Calculated properties

[r2SCAN] ZrFeRhGa [F-43m], at 6 GPa: volume per atom = 14.1 Å^3/atom
[rVV10] monoclinic SeO₂ [C2/c]: volume per atom = 15.6 Å^3/atom; vs observed: SeO2 (P42/mbc): volume = 14.58 Å³/atom (139 K, diffraction)
[HSE06+D3] Ag2SnBr6 [R-3], at 4 GPa: volume per atom = 25.1 Å^3/atom
[r2SCAN] monoclinic Hf₂GaO [Cm]: volume per atom = 15.3 Å^3/atom
[r2SCAN+rVV10] rhombohedral AuSn₂ [R3̄m]: volume per atom = 24.6 Å^3/atom; vs observed: AuSn2 (Pbca): volume = 23.72 Å³/atom (diffraction)
[r2SCAN] Pt8AgAu [P2/m]: volume per atom = 15.6 Å^3/atom
[PET-OMat-S (machine-learned potential)] rhombohedral ZnMn₂SnO₆ [R3]: volume per atom = 11.3 Å^3/atom
[PBEsol] CaAc2O4 [I4/mmm]: volume per atom = 16.6 Å^3/atom